CdMg2O4Sn [Pm, No. 6], neutral point defect Vac_O (next to 2 Cd, 1 Mg and 1 Sn), 32-atom cell by HSE06@PBE => calculated largest gap near EF 1.239 eV, calculated electronic gap between occupied and empty levels 1.239 eV
polar orthorhombic HfO2 [Pca21, No. 29], neutral point defect Vac_Hf, 24-atom cell by AM05 => calculated largest gap near EF 3.906 eV, calculated electronic gap between occupied and empty levels 0.000 eV [experiment: undoped HfO2 (phase not stated): band gap = 5.68 eV]
In4SSe3 [P3m1, No. 156], neutral point defect Vac_S, 32-atom cell by HSE06@PBE => calculated largest gap near EF 0.814 eV, calculated electronic gap between occupied and empty levels 0.814 eV
matlockite-type ClOY by PBEsol => calculated largest gap near EF 5.160 eV, calculated electronic gap between occupied and empty levels 5.160 eV
CdIn2S4 [Ama2, No. 40] by LDA => calculated largest gap near EF 0.884 eV, calculated electronic gap between occupied and empty levels 0.884 eV [experiment: CdIn2S4 (Fd-3m): band gap = 2.21 eV (300 K, indirect, reflectivity)]
fluorite-type SrCl2 [Fm-3m], Se substituting for Cl, 6.25% Se by r²SCAN => calculated largest gap near EF 4.640 eV, calculated electronic gap between occupied and empty levels 0.000 eV [experiment: undoped SrCl2 (Fm-3m): band gap = 7.5 eV (Cl K and L2)]
alpha-Ga4GeO8 by HSE06@PBE => calculated largest gap near EF 3.724 eV, calculated electronic gap between occupied and empty levels 3.724 eV
AlGa2InO6 [R3, No. 146], neutral point defect Al_In, 40-atom cell by r²SCAN => calculated largest gap near EF 3.401 eV, calculated electronic gap between occupied and empty levels 3.401 eV